{"formula": "V3W2C3", "sg": "I4/mmm", "xc": "PBEsol", "volume [Å³ per atom]": 10.7}
{"formula": "post-aragonite strontium carbonate", "xc": "r2SCAN", "volume [Å³ per atom]": 11.6, "measured": "SrCO3 (Pnma): volume 12.76 Å³/atom (diffraction)"}
{"formula": "Fe4S3", "sg": "P-1", "xc": "r2SCAN+rVV10", "volume [Å³ per atom]": 17.3}
{"formula": "InHfPSe6", "sg": "P-1", "xc": "r2SCAN+rVV10", "volume [Å³ per atom]": 26.8}
{"formula": "Cu6SnO8", "sg": "Fm-3m", "xc": "r2SCAN+U", "volume [Å³ per atom]": 12.8}
{"formula": "Rb2GeIr3O12", "sg": "R-3m", "xc": "r2SCAN", "volume [Å³ per atom]": 13.9}
{"formula": "MgSn5N4", "sg": "P-3m1", "xc": "r2SCAN+rVV10", "volume [Å³ per atom]": 16.1}
{"formula": "CrGe3", "sg": "Pmma", "xc": "r2SCAN", "volume [Å³ per atom]": 20.2}